Calculated properties

crystal & space group & method & remark & computed electronic band gap [eV] & experiment \\
\hline
monoclinic SbAsS3 & P21/c & HSE & - & 2.7 & SbAsS3 (amorphous): optical gap 1.87 eV (film, 298 K, indirect allowed Tauc fit, after 532 nm laser illumination, optical transmission) \\
monoclinic WTaAuTe5 & C2/m & r2SCAN+rVV10 & - & 0.0 & - \\
GeIr2O5 & Pm & r²SCAN & - & 0.0 & - \\
rhombohedral Mn4SrRb2P4 & R-3m & r2SCAN+rVV10 & - & 0.0 & - \\
orthorhombic ScNaGeS4 & Pnma & HSE & - & 2.5 & - \\
monoclinic ZnBiLaO4 & Pc & r2SCAN+rVV10 & - & 2.8 & - \\
rhombohedral ZrSi2N4 & R-3m & r²SCAN & - & 1.6 & - \\
triclinic Zr3HfTh2Se6S6 & P-1 & r2SCAN+rVV10 & - & 0.7 & - \\
B1 rubidium fluoride & - & HSE & - & 7.6 & optical gap 9.5 eV (lowest absorption peak) \\
tetragonal Mg3NTe2 & P4/nmm & r2SCAN+rVV10 & - & 1.1 & - \\
monoclinic WPdCa2O6 & P21/c & HSE & - & 2.5 & - \\
RbAu & Fm-3m & HSE & - & 2.6 & - \\
orthorhombic Tl3In2O10H5 & Pmn21 & HSE & - & 1.9 & - \\
monoclinic AgCaTe2 & C2/m & r²SCAN & - & 1.1 & - \\
monoclinic Ge2SeS & P21/m & r2SCAN+rVV10 & - & 0.6 & Ge2SeS (alloy, Pnma): band gap 1.28 eV (optical absorption) \\
triclinic TiHfS6 & P-1 & an optimally tuned hybrid with spin-orbit coupling & - & 1.5 & - \\
Tm2Ge2O7 & Fd-3m & HSE & 4f levels left out & 5.4 & - \\
La2SbTe2 & Ibam & HSE & - & 0.0 & - \\
In5As11O24 & C2 & r2SCAN+rVV10 & - & 3.5 & - \\
triclinic Ga2Ge3N4 & P-1 & r²SCAN & - & 1.4 & - \\
rhombohedral Sn2Ba & R-3m & r²SCAN & - & 0.0 & - \\
rhombohedral SnThBa2O6 & R-3 & HSE & - & 5.7 & - \\
triclinic RuBeBiO5 & P-1 & r²SCAN & - & 0.0 & - \\
rhombohedral Au4SrS3 & R-3c & r2SCAN+rVV10 & - & 0.0 & - \\